Simulation summary

We ran DFT (PBE) on Ni3PtSi4 [R3, No. 146] (-4.5% biaxial strain in the (0001) plane) and found that its atomic volume is 12.1 Å3/atom.

When TiMnO3 [Imma, No. 74] is calculated with DFT (PBE) (remark: not the ground state; doubtful), the harmonic mean of the directional hole effective masses is 1.831 m_0.

When TiMnSrSe4 [Imma, No. 74] (-3% biaxial strain in the (001) plane) is calculated with PET-OMat-S (machine-learned potential), the atomic volume is 25.5 Å3/atom.

We ran PET-OMat-S (machine-learned potential) on AlRbO2 [Fd-3m, No. 227] and found that its bulk modulus is 89 GPa.

Measurements on Sn2Co3S2 (R-3m) find a saturation moment per atom of 0.1286 μB (single crystal, 2 K, SQUID magnetometry). We ran PBE+D2 on shandite-type Sn2Co3S2 (spins ferromagnetic) and found that its net magnetic moment μ is 0.13 μB per atom.

As measured, CsSnCl1.5Br1.5 (alloy, Pm-3m) has a band gap of 2.26 eV (diffuse reflectance). We ran rSCAN on ordered CsSnCl1.5Br1.5 [P-4m2, No. 115] and found that its computed Eg is 1.02 eV.

When Ni3CoB2 [Fmm2, No. 42] (+1.5% biaxial strain in the (001) plane) is calculated with DFT (PBE), the atomic volume is 8.9 Å3/atom.

We ran PET-MAD-S 1.6 (machine-learned potential) on wurtzite AlN (on the lattice of WN) and found that its minimum optical phonon frequency ω_min at the Γ point (imaginary modes negative) is 131.0 cm-1.